Calculated properties

Q: What does LDA give for WSeTe in P3m1?
A: The calculated electronic band gap is 0.24 eV.

Task: estimate the LDA result for Li3Ag3SbAs in P3m1.
Answer: calculated electronic band gap 0.00 eV

In experiments on SiO2 (P42/mnm), the optical gap is 8.75 eV (single crystal, 290 K, optical absorption threshold).
Task: estimate the r²SCAN result for stishovite (silica) (remark: doubtful: the result may owe much to the strain of another method's geometry).
Answer: calculated electronic band gap 5.75 eV

Task: estimate the rev-vdW-DF2 result for SnGeO2 in Cmc2_1 (at p = 4.5 GPa).
Answer: calculated electronic band gap 1.23 eV